Compound, Space group, experimental value, Method, Remark, Result
Mg4STe2Se, No. 6, -, HSE06 hybrid DFT, -, formation energy -1.22 eV/atom
SrSi2, P4332, "band gap = 0.04 eV (polycrystal, electrical transport)", TASK, -, calculated band gap 0.21 eV
SnCoLa2, No. 160, -, HSE06 hybrid DFT, -, volume 27.1 Å³/atom
Ta2ZrHfGe2, No. 107, -, DFT-LDA, doubtful: it includes the strain energy of another functional's geometry, formation energy -0.66 eV/atom